sodium niobate (NaNbO3) (R3c) by vdW-DF-cx → atomic volume 12.1 Å³ per atom; vs experimental value: volume 11.93 Å³/atom (84 K, diffraction)
silver chromium disulfide (AgCrS2) (R3m), ε_biax = +2% in the (0001) plane by DFT (PBE) → atomic volume 19.0 Å³ per atom; vs experimental value: unstrained AgCrS2 (R3m): volume 18.11 Å³/atom (diffraction)
lanthanum tantalate (LaTaO4) (P2/c), uniaxial strain ε = -1% along [001] by PET-OMat-S (machine-learned potential) → atomic volume 14.0 Å³ per atom; vs experimental value: unstrained LaTaO4 (Cmc21): volume 13.70 Å³/atom (diffraction)
Zn2Hg2S2TeSe (Pm), ε_biax = -0.5% in the (001) plane by PET-OMat-S (machine-learned potential) → atomic volume 26.5 Å³ per atom
indium phosphide (InP), ε_biax = -3% in the (001) plane by RPBE → atomic volume 26.4 Å³ per atom; vs experimental value: unstrained InP (F-43m): volume 25.03 Å³/atom (diffraction)
WMoSe3Te (P3m1), -2.4% uniaxial strain along [0001] by PBE+D3(BJ) → atomic volume 20.4 Å³ per atom
silica (SiO2) (Ima2), ε_biax = -2.4% in the (001) plane by non-SCC DFTB (tight binding) → atomic volume 15.9 Å³ per atom; vs experimental value: unstrained SiO2 (P3121): volume 12.56 Å³/atom (diffraction)
NaHTi2O5 (Cm) by PBE+D3(BJ) → atomic volume 11.4 Å³ per atom
InGaNAs (R3m) by PET-MAD-S 1.6 (machine-learned potential) → atomic volume 19.0 Å³ per atom
manganese monogermanide (MnGe) (P213), ε_biax = +1.5% in the (001) plane by MACE-MPA-0 (machine-learned potential) → atomic volume 13.7 Å³ per atom
NbMoO5 (Amm2), ε_biax = -1% in the (010) plane by DFT (PBEsol) → atomic volume 13.2 Å³ per atom
CoNiGeSi (P21/m) by DFT (PBEsol) → atomic volume 12.3 Å³ per atom
BaSrTi2O6 (I4mm) by DFT (PBEsol) → atomic volume 12.3 Å³ per atom
CuHfN2 (P3m1) by DFT-LDA → atomic volume 11.2 Å³ per atom
TiNb3Co8 (P-4m2) by DFT (PBEsol) → atomic volume 12.0 Å³ per atom
tin dioxide (SnO2) (P42/nmc) by MACE-MPA-0 (machine-learned potential) → atomic volume 11.8 Å³ per atom; vs experimental value: SnO2 (P42/mnm): volume 11.91 Å³/atom (diffraction)
Sr2Pt5Cd5 (P-6m2) by PW91 → atomic volume 21.4 Å³ per atom
ordered PtGe0.25Si0.75 (Pm), ε_biax = +1% in the (001) plane by DFT (PBE) → atomic volume 15.9 Å³ per atom
ordered Zr0.4Ti0.6N (R-3m), ε_biax = -0.5% in the (0001) plane by PET-MAD-S 1.6 (machine-learned potential) → atomic volume 10.5 Å³ per atom
SC16 gallium arsenide (Pa-3), ε_biax = -1.5% in the (111) plane by GFN1-xTB (tight binding) → atomic volume 21.6 Å³ per atom; vs experimental value: unstrained GaAs (F-43m): volume 22.59 Å³/atom (diffraction)
Nb2TiVS8 (Cm), +3% biaxial strain in the (001) plane by DFT (PBEsol) → atomic volume 21.6 Å³ per atom
germanium carbide (GeC) (Imm2) by GFN1-xTB (tight binding) → atomic volume 14.6 Å³ per atom
cuprite-structure silver oxide, P = 2 GPa by PET-OMat-S (machine-learned potential) → atomic volume 18.1 Å³ per atom; vs experimental value: Ag2O (Pn-3m) at ambient pressure: volume 17.50 Å³/atom (diffraction)
Mg2SnSiN4 (I-4) by PET-OMAD-S+D3(BJ) (machine-learned potential) → atomic volume 12.0 Å³ per atom